DFT results

Task: estimate the r²SCAN+rVV10 result for Ag2SnTeSe2 [Cc].
Answer: magnetization M 0.00 μ_B/atom

Q: What does r²SCAN give for LiCaAlN2 [P21/c]?
A: The theoretical density is 2.98 g/cm3, the formation energy ΔE_cp relative to the most competing phases is -23 meV per atom and the crystal binding energy relative to isolated atoms is 4.59 eV/atom.

Task: estimate the r²SCAN+DMFT at 600 K, paramagnetic result for VSi2O6 [C2/c].
Answer: largest unscreened (instantaneous) local moment along one axis within DMFT 1.50 μB and maximum persistent local magnetic moment along one axis in the paramagnetic state (DMFT) 0.98 μB

Q: What does r²SCAN give for SrCa(O2)2 [C2/m]?
A: The theoretical density is 4.09 g/cm3, the formation energy ΔE_cp relative to the most competing phases is 48 meV per atom and the crystal binding energy relative to isolated atoms is 4.60 eV/atom.

Q: What does HSE06 give for BaSr5O6 [C2/m]?
A: The theoretical min. direct gap is 4.44 eV.

Task: estimate the r²SCAN result for Mg2Fe3Ga [P63/mmc].
Answer: B_0 93 GPa

Task: estimate the r²SCAN result for Ca3HgBi2 [P-3m1].
Answer: E_f -0.88 eV/atom

Task: estimate the r²SCAN result for ZrFe5Si3 [P63/m] (no spin).
Answer: average volume per atom 12.1 Å³/atom

Q: What does r²SCAN+rVV10 give for SrMnSnS4 [Fdd2]?
A: The largest atom-resolved magnetic moment is 4.18 μB, the spontaneous magnetization is 0.00 T and the E(lowest non-FM order) − E(FM) is -12 meV per magnetic atom.

Task: estimate the r²SCAN result for LiZnP (lithium zinc phosphide) [F-43m].
Answer: G-modulus 41 GPa and modulus of elasticity 104 GPa

Q: What does r²SCAN give for Na4PbO4 [P-1]?
A: The average volume per atom is 15.4 Å³/atom.

Task: estimate the r²SCAN+U result for O3-sodium cobalt oxide (spin polarisation off).
Answer: B_0 159 GPa

Q: What does r²SCAN+rVV10 give for LiBH3 [P21/c]?
A: The B_0 is 30 GPa.

Task: estimate the r²SCAN+rVV10 result for the NaAg4F5(001) surface [I4/m].
Answer: VBM depth below vacuum 5.92 eV

Q: What does AFQMC on cohesion (with the RPA's size correction) give for double perovskite Sr2ZnMoO6 [I4/m]?
A: The atomisation energy per atom calculated with AFQMC is 5.33 eV/atom and the relative correlation contribution to the cohesive energy is 46.4 %.

Q: What does r²SCAN give for Mo5Ge3 [I4/mcm]?
A: The magnetization M is 0.00 μ_B/atom.

Q: What does HSE06 give for Mg3SeS2 [Cc]?
A: The theoretical VBM–CBM gap is 4.08 eV.

Q: What does r²SCAN give for Ta4Cr3Os [Pmmm] (spin polarisation off)?
A: The E_f is -0.11 eV/atom.

Task: estimate the r²SCAN result for LaTiRh [P4/nmm].
Answer: magnetization M 0.00 μ_B/atom

Q: What does the RPA on the volume (on r²SCAN's orbitals) give for M'-type yttrium orthotantalate?
A: The V_0 (RPA) is 12.13 Å³/atom.
Measurements on it find a volume of 12.25 Å³/atom (diffraction).

Task: estimate the r²SCAN result for V5Te8 [C2/m].
Answer: G-modulus 32 GPa and modulus of elasticity 79 GPa

Task: estimate the HSEsol result for RbNaPbO3 [Cmcm].
Answer: average volume per atom 17.2 Å³/atom

Task: estimate the r²SCAN result for Eu3HgO [Pm-3m].
Answer: B_0 51 GPa

Q: What does r²SCAN give for MgCdSi2P4 [I-4]?
A: The B_0 is 81 GPa.